* Pb2ZnF6 [I4/mmm]: LDA atomic volume 13 Å3/atom
* ordered Ta0.8Nb0.2C [I4/mmm], at 8 GPa: optB88-vdW atomic volume 11 Å3/atom
* Ga3PAs2 [Cmc21]: r2SCAN atomic volume 22 Å3/atom
* ZrTaNb2N4 [Pmm2], -1% biaxial strain in the (001) plane: PBEsol atomic volume 11 Å3/atom
* TiCoSi [P-62m], -2% uniaxial strain along [1-100]: PET-OMat-S (machine-learned potential) atomic volume 13 Å3/atom
* LaYScAlO6 [R3]: PET-MAD-S 1.6 (machine-learned potential) atomic volume 12 Å3/atom
* titanium dioxide-II [Pbcn]: vdW-DF-C09 atomic volume 10 Å3/atom [lab value: TiO2 (P42/mnm): volume 10.41 Å³/atom (diffraction)]
* ordered AlP0.5As0.5 [P3m1]: PET-OMat-S (machine-learned potential) atomic volume 22 Å3/atom
* fluorite-type Al2Cu: PBEsol atomic volume 16 Å3/atom [lab value: Al2Cu (I4/mcm): volume 14.96 Å³/atom (diffraction)]
* ordered Mg0.5Zn0.5Ag3 [P4/mmm]: PET-OMAD-S (machine-learned potential) atomic volume 16 Å3/atom
* WRuAl3 [I4mm]: r2SCAN atomic volume 14 Å3/atom
* ordered GaP0.5As0.5 [P-4m2], -0.5% biaxial strain in the (100) plane: r2SCAN atomic volume 21 Å3/atom